Simulation summary

Within r2SCAN+rVV10, NaBa2IO6 [Fm-3m] is found to have a magnetic moment of 0.0 Bohr magnetons per atom.

A (11-23) slab of BaMo$_{3}$N$_{6}$ [P-62m] was studied in DFT (r2SCAN) (remark: perhaps lowered by a distortion), where its surface energy equals 0.4 J/m^2.

Cu$_{5}$O$_{5}$N [P-1] was studied in r2SCAN+U+rVV10, where its cell volume per atom equals 11 Å^3/atom.

Within r2SCAN+rVV10, CsSeS [P-1] is found to have a K$_{0}$ of 14 GPa.

A (010) slab of GeMoO$_{4}$ [Cmmm] was studied in r2SCAN+U, where its ionization potential equals 6.0 eV.

Within DFT (r2SCAN), a (131) slab of TiGeSi [Cmcm] is found to have a surface energy of 1.4 J/m^2.

A (10-3) slab of Ti$_{9}$O$_{2}$N$_{8}$ [C2/m] was studied in DFT (r2SCAN), where its surface energy equals 1.4 J/m^2.

The neutral $\mathrm{V_{O}}$ defect in Mg$_{2}$HfTiO$_{6}$ [R3] was studied in r2SCAN+U, where its total magnetic moment difference (cell with one vacancy minus perfect cell) equals 0.00 μ_B.

Within DFT (r2SCAN), a (0001) slab of Zr$_{6}$Pb$_{3}$C$_{4}$ [P-6m2] is found to have a surface energy of 0.3 J/m^2.

Within DFT (PBEsol), V$_{5}$W$_{4}$S [Amm2] is found to have a ρ of 12.12 g cm⁻³, a signed distance to the hull of all other phases (positive above) of 68 meV/atom and a density of states at the Fermi level of 0.69 per eV per atom.

Sn$_{2}$O [Ibam] was studied in DFT (r2SCAN), where its E$_{form}$ equals -0.6 eV/atom.

A (010) slab of AgZn$_{2}$AlTe$_{4}$ [Pmn2$_{1}$] was studied in DFT (r2SCAN), where its surface energy equals 0.2 J/m^2.

Sc$_{6}$Hf$_{2}$WC$_{8}$ [P-31m] was studied in DFT (r2SCAN), where its cell volume per atom equals 13 Å^3/atom.

Within DFT (r2SCAN), the (100) surface of Cd23PtSe24 [Cm] is found to have a surface energy of 0.4 J/m^2.

Na26ScNb7O32 [P1] was studied in DFT (r2SCAN), where its ρ equals 3.72 g cm⁻³, its signed distance to the hull of all other phases (positive above) equals 45 meV/atom and its cohesive energy per atom equals 4.88 eV/atom.

BiSc$_{2}$SbO$_{8}$ [Cm] was studied in r2SCAN+rVV10, where its magnetic moment equals 0.0 Bohr magnetons per atom.

ZrIr [Pnma] was studied in DFT (PBEsol), where its bulk resistivity at room temperature equals 37 μΩ-cm.

Within band alignment in G0W0 (on r2SCAN's bands), the (100) surface of TlIn2Ga2O6(AsO4) [P-1] is found to have an ionization energy (G0W0) of 8.30 eV and an EA (G0W0, most stable surface) of 5.07 eV.

K$_{2}$(NO$_{2}$)(NO$_{3}$) [P2$_{1}$/m] was studied in derived from HSE06, and from the study of self-trapping (r2SCAN, with the carrier's self-interaction removed), with any spin-orbit correction, where its calculated band gap (including any spin-orbit correction) minus the self-trapped hole level depth equals 1.44 eV.

cubic Laves phase SrIr$_{2}$ was studied in DFT (r2SCAN), where its Fermi velocity (RMS average) equals 3.92 10⁵ m/s, its plasma frequency along the a axis equals 3.58 eV, its b-axis plasma frequency equals 3.58 eV and its unscreened plasma frequency along c equals 3.58 eV.

Within DFT (r2SCAN), the neutral $\mathrm{V_{O}}$ defect in NiIr$_{2}$O$_{6}$ [P321] is found to have a total magnetic moment difference (cell with one vacancy minus perfect cell) of -1.58 μ_B.

Within hybrid DFT (HSE06), ZnMoN2 [P63/mmc] is found to have a calculated minimum vertical gap between the valence and conduction bands of 2.35 eV and a calculated band gap with SOC of 0.97 eV.

A (01-11) slab of Zr$_{2}$O$_{2}$Te [P-3m1] was studied in DFT (r2SCAN), where its work function equals 3.6 eV.

In experiments on FePt (P4/mmm), the volume is 13.70 Å³/atom (diffraction). L10 iron platinum was studied in DFT (r2SCAN), where its cell volume per atom equals 14 Å^3/atom.